DFT results

When LaPtSn (Pnma) is measured, the volume is 23.63 Å³/atom (diffraction). We ran PET-OMat-S (machine-learned potential) on LaPtSn [P-62m] and found that its volume per atom is 24.2 Å^3/atom.

We ran DFT-PBEsol on Hg2 S6 Te1 Zn5 [R3m] and found that its lattice parameter a is 3.948 Å, its c-axis length is 68.62 Å, its ρ is 5.636 g/cm3 and its ⟨dNN⟩ is 2.377 Å.

We ran DFT (r2SCAN) on Co3 Ru1 [Pm-3m] and found that its net spin moment is 1.74 μB/atom.

When As1 Li1 O3 [R3m] is calculated with rVV10, the orientationally averaged effective hole mass (harmonic average) is 1.898 m₀.